With MACE-MPA-0+D3(BJ) (machine-learned potential), we obtain for wurtzite CuCl (remark: without LO-TO splitting) a top zone-centre optical mode of 266 cm-1. As measured, CuCl (F-43m) has a highest zone-centre phonon of 166 cm⁻¹ (4.2 K, inelastic neutron scattering).
Calculations on GaAlCO (space group R3m) (under 5 GPa) with DFT (PBE) (remark: without LO-TO splitting) yield a top zone-centre optical mode of 717 cm-1.
Calculations on a two-dimensional crystal of CuI2 with DFT (r2SCAN) (remark: without LO-TO splitting) yield a top zone-centre optical mode of 190 cm-1.
Calculations on ordered W0.5Mo0.5N (space group Pmm2) with DFT (PBE) (remark: without LO-TO splitting) yield a top zone-centre optical mode of 566 cm-1.
Calculations on Nb3HfSi2C6 (space group P3m1) with PET-OMAD-S (machine-learned potential) (remark: without LO-TO splitting) yield a top zone-centre optical mode of 828 cm-1.
With PBE+D3(BJ), we obtain for GaTe (space group R3m) (remark: without LO-TO splitting) a top zone-centre optical mode of 286 cm-1. Measurements on GaTe (monoclinic layered, C2/m) find a highest zone-centre phonon of 283 cm⁻¹ (single crystal, 300 K, micro-Raman).
With DFT (r2SCAN), we obtain for InSc4YN6 (space group Cm) (remark: without LO-TO splitting) a top zone-centre optical mode of 654 cm-1.
With DFT (LDA), we obtain for La2O3 (space group P-3m1) ((10-10) biaxial strain, ε = -1.2%) (remark: without LO-TO splitting) a top zone-centre optical mode of 452 cm-1. Measurements on unstrained La2O3 (P-3m1) find a highest zone-centre phonon of 408 cm⁻¹ (single crystal, Raman spectroscopy).
Calculations on Sc3In2N5 (space group R-3m) with PET-OMAD-S+D3(BJ) (machine-learned potential) (remark: without LO-TO splitting) yield a top zone-centre optical mode of 648 cm-1.
With DFT (PBE), we obtain for a sheet of ZnCl2 (-1% biaxial strain in its plane) (remark: without LO-TO splitting) a top zone-centre optical mode of 276 cm-1.
With SevenNet-0 (machine-learned potential), we obtain for Zr3TaC2Ge2 (space group Cmm2) (remark: without LO-TO splitting) a top zone-centre optical mode of 666 cm-1.
Calculations on NiFeV2S2 (space group Pm) with PET-OMat-S (machine-learned potential) (remark: without LO-TO splitting) yield a top zone-centre optical mode of 436 cm-1.